Simulation summary

tetragonal PtGeSi (P4/nmm, tetragonal)
functional: HSE03+SOC
theoretical electronic band gap: 0.00 eV

orthorhombic Cs2ZnO2 (Ibam, orthorhombic)
functional: GGA-PBEsol
GH: 7.07 GPa
E_VRH: 19.48 GPa
VRH Poisson's ratio: 0.378
longitudinal wave speed cL in a polycrystal: 2.559 km s⁻¹
transverse sound velocity vt of the polycrystalline aggregate: 1.133 km s⁻¹

orthorhombic tin monosulfide (SnS) (Cmc2_1, orthorhombic), at a pressure of 4 GPa
functional: r²SCAN+rVV10
atomic volume: 22.3 Å³/atom
measured: SnS (Pnma) at ambient pressure: volume = 24.19 Å³/atom (diffraction)

monoclinic Cu2Al2SeTe3 (C2, monoclinic)
functional: HSE06 hybrid DFT
formation energy per atom: -0.58 eV per atom

tetragonal TiMoN (P4/nmm, tetragonal), in the HfMoN lattice
functional: HSE06 hybrid DFT
theoretical electronic band gap: 0.00 eV

VIr3 (Pm-3m), at 6 GPa
functional: BEEF-vdW
lowest zone-center optical phonon frequency (negative if imaginary): 122.8 cm^-1

In4Al2P3Sb3 (P3m1), -1.6% uniaxial strain along [11-20]
functional: sX-LDA
theoretical electronic band gap: 0.00 eV

LaZnAl (Imm2)
functional: optB88-vdW
DOS within ~0.4 eV of EF: 0.621 states/eV per atom

monoclinic Zn2Sn2Bi3As (C2, monoclinic)
functional: r2SCAN meta-GGA
atomic volume: 32.1 Å³/atom

orthorhombic IrPtAl2 (Cmme, orthorhombic)
functional: r2SCAN meta-GGA
density ρ: 12.87 g/cm3
average nearest-neighbour interatomic distance: 2.571 Å
unit-cell parameter a: 5.339 Å
b: 8.117 Å
lattice parameter c: 5.254 Å
average distance between Pt and its 12 nearest neighbours: 2.752 Å

trigonal SrCa2As2 (P-3m1, trigonal), -2.4% isotropic strain within the (0001) plane
functional: r²SCAN+D3(BJ)-ATM
strain energy per atom: 8.912 meV per atom
avg. in-plane stress (+ = tension): -2.033 GPa

tetragonal AgCuZnTiSe4 (I-4, tetragonal)
functional: HSE06 hybrid DFT
formation energy per atom: -0.72 eV per atom

tetragonal Ta5Rh (P4/mmm, tetragonal), +2% isotropic strain within the (001) plane
functional: r2SCAN meta-GGA
remark: without LO-TO splitting
maximum zone-center phonon frequency (no LO-TO splitting): 186 cm^-1

monoclinic Sr2Ge4Sb3As (Cm, monoclinic)
functional: PET-OMAD-S (machine-learned potential)
remark: without LO-TO splitting
maximum zone-center phonon frequency (no LO-TO splitting): 183 cm^-1

tetragonal Zr3Pd4P4 (I-42m, tetragonal)
functional: SCAN
remark: doubtful: it includes the strain energy of another functional's geometry
formation energy per atom: -0.93 eV per atom

trigonal TlGa3Al2N6 (P3m1, trigonal)
functional: HSE06 hybrid DFT
theoretical electronic band gap: 1.14 eV

tetragonal Na2PbOTe (P4/mmm, tetragonal)
functional: vdW-DF2
remark: without LO-TO splitting
maximum zone-center phonon frequency (no LO-TO splitting): 257 cm^-1

monoclinic BeCdSn2Sb3As (Cm, monoclinic)
functional: MACE-MPA-0 (machine-learned potential)
GH: 16.79 GPa
E_VRH: 45.11 GPa
highest phonon frequency at q = 0 for the cell used in the calculation: 474.8 cm^-1
BeCdSn2As4–BeCdSn2Sb4 mixing energy (I-42m endmembers as reference): 7.570 meV per atom
VRH Poisson's ratio: 0.344
longitudinal wave speed cL in a polycrystal: 3.577 km s⁻¹

cubic ZnYScAl (F-43m, cubic)
functional: HISS
lowest zone-center optical phonon frequency (negative if imaginary): 148.6 cm^-1

hexagonal RbScTe2 (P6_3/mmc, hexagonal)
functional: r2SCAN meta-GGA
theoretical minimum direct band gap: 1.706 eV

ε-nickel nitride, -1.2% isotropic strain within the (10-10) plane
functional: GGA-PBEsol
atomic volume: 9.4 Å³/atom

tetragonal YTiAl (P4/nmm, tetragonal)
functional: optB88-vdW
DOS within ~0.2 eV of EF: 1.376 states/eV per atom

Cs2NaRhCl6 (Fm-3m)
functional: rSCAN
remark: doubtful: it includes the strain energy of another functional's geometry
formation energy per atom: -1.69 eV per atom

CaCo2SiSb (I4mm), +1.2% biaxial strain in the (001) plane
functional: DFT-LDA
DOS within ~0.2 eV of EF: 0.714 states/eV per atom